First-principles data

PBEsol gives CaGaF5 in C2/m (remark: doubtful: it relaxed to a cell whose proportions differ from the given one's by over 8%) an electron effective mass m* of 0.58 m0.
mTASK predicts that Y2S2Te in P-3m1 has an electron effective mass m* of 0.55 m0.
HSE06+D3(BJ) predicts that Mo2W2S5Te3 in P3m1 (remark: doubtful) has an electron effective mass m* of 0.64 m0.
r²SCAN predicts that PbCoF4 in C2/m (remark: doubtful: two programs disagree under PBEsol) has an electron effective mass m* of 5.30 m0.
mTASK predicts that PbMg2Se2Te in Immm (+1.5% uniaxial strain along [001]) has an electron effective mass m* of 0.14 m0.
LDA gives 3R-MoSe2 in R3m (+2% uniaxial strain along [0001]) an electron effective mass m* of 0.58 m0. As measured, MoSe2 (1H monolayer, P63/mmc) has an electron mass of 0.8 m_e (monolayer, temperature dependence of Shubnikov-de Haas oscillation amplitude).
MS-PBEl gives SrCaLu4O8 in Amm2 an electron effective mass m* of 0.67 m0.
PBEsol gives double perovskite LiLa2RuO6 (+2% uniaxial strain along [100], other dimensions held) (remark: doubtful: the gap is so narrow that the bands may be inverted) an electron effective mass m* of 1.36 m0.
HSE06+D3(BJ) predicts that C6Br4F8N2O6 in P-1 (remark: doubtful) has an electron effective mass m* of 5.94 m0.
LDA predicts that PNO in I212121 has an electron effective mass m* of 0.77 m0.
r²SCAN gives wurtzite magnesium telluride (-4.5% uniaxial strain along [11-20], other dimensions held) an electron effective mass m* of 0.20 m0.
HSE06+D3(BJ) gives C7H5Br2NO2 in P-1 (-2% uniaxial strain along [001]) (remark: doubtful) an electron effective mass m* of 5.25 m0.